Calculated properties

With PBE0, we obtain for M-YTaO4 (C2/c) (+3% uniaxial strain along [100]) a calculated smallest direct gap of 6.758 eV, an energy relative to the unstrained cell of 6.282 meV/atom and a uniaxial stress, positive in tension of 4.934 GPa. As measured, unstrained YTaO4 (C2/c) has a band gap of 5.0 eV (transmittance).
Calculations on CuCdZnO₃ (P3̄m1, trigonal) with r2SCAN yield a formation energy of -1.04 eV/atom.
Calculations on ordered Mg₀.₂Zn₀.₈S (I4̄, tetragonal) with r2SCAN yield a mean electron effective mass of 0.21 m_e.
With TASK, we obtain for GaAl₂P₃ (P3m1, trigonal) (under uniaxial strain of -0.8% in the [0001] direction) a calculated smallest direct gap of 3.119 eV.
Calculations on GaSiO₃ (P3̄1m, trigonal) with MACE-MPA-0+D3(BJ) (machine-learned potential) yield a bulk modulus of 145 GPa.
With PET-OMAD-S+D3(BJ) (machine-learned potential), we obtain for ordered Bi₂Te₁.₅S₁.₅ (Pmn2₁, orthorhombic) (shear strain of +1.5% between the [010] and [100] directions) (remark: doubtful: it relaxed to a cell whose proportions differ from the given one's by over 8%) an energy relative to the unstrained cell of 0.266 meV/atom and a shear stress of 0.208 GPa.
Calculations on RbAgTe (P6₃/mmc, hexagonal) with WC (remark: doubtful: it includes the strain energy of another functional's geometry) yield a formation energy of -0.61 eV/atom.
Calculations on ordered MnS₀.₇₅Te₀.₂₅ (Cm, monoclinic) (in the unit cell of Cd₄S₃Te) with HSE12s yield a net magnetic moment of 2.50 μB/atom.
Calculations on calcite CaCO3 (R-3c) (+2.25% biaxial strain in the (10-10) plane, other dimensions held) with PBEsol yield an energy relative to the unstrained cell of 5.706 meV/atom and a mean in-plane stress, positive in tension of 3.630 GPa.
Calculations on ordered SnS₀.₄Se₀.₄Te₀.₂ (R3m, rhombohedral) (in the unit cell of Pb₅S₂Se₂Te) with r2SCAN yield a calculated band gap of 0.40 eV.
With HISS, we obtain for ZnNiSb₂ (P3̄m1, trigonal) a density of states within about 0.2 eV of the Fermi level of 0.318 states/eV per atom and a mean Fermi velocity of 7.132 10⁵ m/s.
Calculations on V₂Mo₃ (Fmmm, orthorhombic) with HISS yield a calculated band gap of 0.00 eV.